BS (Fmm2)
functional: HSE06+D3
volume: 13.9 A^3/atom

Zn2GeO4 (R-3), -1% uniaxial strain along [0001]
functional: HSE06 hybrid DFT
volume: 13.4 A^3/atom
observed: unstrained Zn2GeO4 (R-3): volume = 13.41 Å³/atom (diffraction)

titanium(III) oxyfluoride (P41212, No. 92)
functional: r2SCAN meta-GGA
volume: 11.5 A^3/atom

Pt1 Ru2 W1 (Amm2, No. 38)
functional: r2SCAN meta-GGA
volume: 14.6 A^3/atom

Fe3 Ni1 O6 (Cmmm, No. 65)
functional: PET-OMat-S (machine-learned potential)
volume: 10.8 A^3/atom

VCoSi (Pnma)
functional: GGA-PBEsol
volume: 11.7 A^3/atom
observed: volume = 12.23 Å³/atom (293 K, diffraction)

Cu1 In1 S1 Se1 (P-4, No. 81)
functional: PET-MAD-S 1.6 (machine-learned potential)
volume: 22.8 A^3/atom

F6 K2 N1 Na1 (Fm-3m, No. 225)
functional: r2SCAN meta-GGA
volume: 13.0 A^3/atom

Ta5Cr4 (I4/mmm)
functional: r2SCAN meta-GGA
volume: 15.1 A^3/atom

barium zirconate (R-3, No. 148)
functional: GGA-PBEsol
volume: 16.1 A^3/atom
observed: BaZrO3 (Pm-3m): volume = 14.73 Å³/atom (diffraction)

spinel magnesium orthogermanate, at 2.5 GPa
functional: HSE06 hybrid DFT
volume: 9.9 A^3/atom
observed: Mg2GeO4 (Fd-3m) at ambient pressure: volume = 10.01 Å³/atom (diffraction)

Lu1 Ni3 Si2 (P6/mmm, No. 191), under biaxial strain of +0.5% in the (0001) plane
functional: GGA-PBEsol
volume: 13.4 A^3/atom

Co1 Cu2 La2 Ni1 Si4 (P4mm, No. 99), under biaxial strain of +1.5% in the (110) plane
functional: GGA-PBEsol
volume: 16.3 A^3/atom

Co3 Fe2 Ni1 Pt2 (Pmm2, No. 25)
functional: r2SCAN meta-GGA
volume: 12.3 A^3/atom

YSc6InN8 (C2/m)
functional: r2SCAN meta-GGA
volume: 12.1 A^3/atom

GeSi13 (Cm)
functional: Tersoff (force field)
volume: 20.2 A^3/atom

SiI3 (R-3)
functional: PBEsol+D3
volume: 38.4 A^3/atom
observed: volume = 40.90 Å³/atom (173 K, diffraction)

Ca3 La1 Se4 (Cmmm, No. 65), -0.75% axial strain in the [010] direction
functional: GGA-PBEsol
volume: 25.6 A^3/atom

Sr4MgZn3Ge4 (Imm2)
functional: AM05
volume: 24.7 A^3/atom

Ag1 Cr1 Pd2 (P4/mmm, No. 123), at 16 GPa
functional: OFR2
volume: 13.8 A^3/atom

ordered Cs1.5Rb1.5Bi (P3m1, No. 156), under biaxial strain of -0.8% in the (0001) plane
functional: HSE06 hybrid DFT
volume: 54.9 A^3/atom

elpasolite Cs2NaSmCl6, at 4 GPa
functional: r²SCAN-L
volume: 27.4 A^3/atom

BaAg2SnSi (I4mm)
functional: PET-OMat-S (machine-learned potential)
volume: 24.8 A^3/atom

aluminum tetraoxycarbide (Cmc21, No. 36)
functional: DFT-LDA
volume: 12.3 A^3/atom
observed: volume = 12.46 Å³/atom (diffraction)